Calculated properties

compound, symmetry, case, experiment, functional, volume per atom [Å³ per atom]
C4H11NO2, #14, at a pressure of 4.5 GPa, "C4H11NO2 (P21/c) at ambient pressure: volume 7.95 Å³/atom (200 K, diffraction)", HSE06+D3(BJ), 6.1